Compound  Symmetry  Case  Theory  Remark  Result  experimental value
wurtzite boron phosphide  No. 186  Se_B, 1 out of 36  DFT (r2SCAN)  -  cell length a 3.215 angstrom; unit cell dimension c 5.317 angstrom; mean dopant–neighbour distance over the 4 closest atoms 2.367 angstrom; lattice volume change on a per-atom basis 1.958 %  -
Mg2NiAu4  I4/mmm  -  DFT (PBEsol)  -  cell length a 5.495 angstrom; unit cell dimension c 7.896 angstrom  -
CePd2In  No. 194  -  DFT (PBEsol)  -  cell length a 4.600 angstrom; unit cell dimension c 8.876 angstrom; ρ_calc 9.552 g/cm^3; nearest-neighbor distance averaged over all atoms 2.811 angstrom; shortest nearest-neighbor distance 2.759 angstrom  a = 4.627, c = 9.197 Å (diffraction)
TiCrN2  No. 164  Co_Cr (site 2 of 2), 1 out of 12  DFT (r2SCAN)  not the ground state  cell length a 2.980 angstrom; unit cell dimension c 14.46 angstrom; mean dopant–neighbour distance over the 6 closest atoms 2.176 angstrom; lattice volume change on a per-atom basis -0.007 %  -